Calculated properties

compound  symmetry  case  method  atomic volume [Å3/atom]  measured
ramsdellite titania  -  -  HISS  11.2  volume 11.43 Å³/atom (diffraction)
ZnPbP2  I-42d  -  PET-MAD-S 1.6 (machine-learned potential)  23.9  -
monoclinic AlB$_{2}$N$_{3}$  Cm  ε_[100] = -2%, uniaxial  vdW-DF-cx  8.6  -
CuAlI4  I-4  -  PBEsol  35.6  -
monoclinic TaWMoP$_{3}$  Cm  -  r2SCAN  14.9  -
hexagonal CdTa$_{3}$B$_{8}$  P6/mmm  -  PBEsol  9.8  -
rhombohedral Mg$_{2}$HgZnTe$_{4}$  R3m  -  LDA  31.4  -
monoclinic In$_{4}$SSe  C2/m  biaxial ε$_{∥}$ = -1%, (001) plane  PBEsol  25.2  -
trigonal CuInSb  P3m1  -  PBEsol  21.9  -
rhombohedral BaSrPdSi  R3m  -  r2SCAN+SOC  35.7  -
cubic PdCu$_{4}$In  F$\bar{4}$3m  -  BEEF-vdW  14.4  -
tetragonal ZrPtCu$_{2}$  P4/mmm  -  SCAN  15.0  -
tetragonal CaLaRu$_{2}$Sn$_{2}$  P4mm  -  rev-vdW-DF2  24.9  -
trigonal Mg$_{2}$Al$_{2}$S$_{3}$Te$_{2}$  P$\bar{3}$m1  biaxial ε$_{∥}$ = -2.4%, (0001) plane  r2SCAN+D3(BJ)  23.0  -
hexagonal Pt$_{5}$Cu  P$\bar{6}$2m  -  PBEsol  14.6  -
tetragonal Y$_{2}$RuMg  P4/mmm  -  PBEsol  23.4  -